First-principles data

Q: What does DFT-r2SCAN give for C1 Co3 Sc1 in No. 221?
A: The mean atomic volume is 11.2 A^3/atom.

Q: What does r2SCAN+rVV10 give for Cd1 Li2 S4 Sn1 in No. 121?
A: The mean atomic volume is 22.3 A^3/atom.
Experimentally, Cd1 Li2 S4 Sn1 (Pmn21) has a volume of 22.48 Å³/atom (296 K, diffraction).

Task: estimate the optB86b-vdW result for 1T-palladium diselenide.
Answer: mean atomic volume 19.9 A^3/atom
Experimentally, PdSe2 (Pbca) has a volume of 21.20 Å³/atom (diffraction).

Task: estimate the DFT-r2SCAN result for C5 Ti4 W1 in No. 12.
Answer: mean atomic volume 10.1 A^3/atom

Task: estimate the DFT-r2SCAN result for I2 Nd2 Sn1 in No. 166.
Answer: mean atomic volume 39.5 A^3/atom

Task: estimate the DFT-r2SCAN result for K4 Nb1 O12 Ta3 in No. 166.
Answer: mean atomic volume 12.7 A^3/atom

Q: What does DFT-r2SCAN give for Au4 Cs8 K1 in No. 87?
A: The mean atomic volume is 68.1 A^3/atom.

Q: What does DFT-HSE06 give for Ba1 Mg1 O5 Y2 in No. 62?
A: The mean atomic volume is 13.7 A^3/atom.

Q: What does DFT-r2SCAN give for Y3ZrO in Pm-3m?
A: The mean atomic volume is 23.3 A^3/atom.

Task: estimate the HSEsol result for Cd1 Sn1 Te4 Tl2 in No. 121.
Answer: mean atomic volume 31.8 A^3/atom
In the lab, Cd1 Sn1 Te4 Tl2 (I-42m) shows a volume of 32.02 Å³/atom (175 K, diffraction).

Q: What does r2SCAN+rVV10 give for Ba1 Mg2 P2 in No. 164?
A: The mean atomic volume is 24.9 A^3/atom.

Task: estimate the DFT-r2SCAN result for La4 Mg1 in No. 87.
Answer: mean atomic volume 34.2 A^3/atom

Task: estimate the DFT-r2SCAN result for CsCl-type zirconium cobalt (NM calculation).
Answer: mean atomic volume 15.8 A^3/atom
Experiment gives ZrCo (Pm-3m) a volume of 16.29 Å³/atom (diffraction).

Task: estimate the DFT-r2SCAN result for Cu1 F6 Ge1 in No. 2.
Answer: mean atomic volume 11.7 A^3/atom

Q: What does rev-vdW-DF2 give for Ba3 Ga1 Zn1 in No. 63?
A: The mean atomic volume is 37.9 A^3/atom.

Task: estimate the DFT-r2SCAN result for Ba2LaRuO6 in C2/m.
Answer: mean atomic volume 15.7 A^3/atom
As measured, Ba2LaRuO6 (P-1) has a volume of 15.59 Å³/atom (diffraction).

Q: What does DFT-r2SCAN give for Ge2 In1 Y2 in No. 127?
A: The mean atomic volume is 22.8 A^3/atom.

Q: What does DFT-r2SCAN give for Hf5 Si3 in No. 193?
A: The mean atomic volume is 18.3 A^3/atom.

Task: estimate the PBE0 result for Y3GaO6 in Cmc21.
Answer: mean atomic volume 13.2 A^3/atom

Q: What does DFT-r2SCAN give for Nd2Pd2Ag in P4/mbm?
A: The mean atomic volume is 23.1 A^3/atom.

Task: estimate the r2SCAN+rVV10 result for orthorhombic CaHfO3 in Pnma.
Answer: mean atomic volume 12.6 A^3/atom

Q: What does r2SCANh give for anti-K2NiF4-type Ca4As2O?
A: The mean atomic volume is 22.6 A^3/atom.

Task: estimate the r2SCAN+rVV10 result for Ba1 S3 Te1 in No. 62.
Answer: mean atomic volume 28.2 A^3/atom

Q: What does DFT-r2SCAN give for Ba2HfTiO6 in P4mm?
A: The mean atomic volume is 13.8 A^3/atom.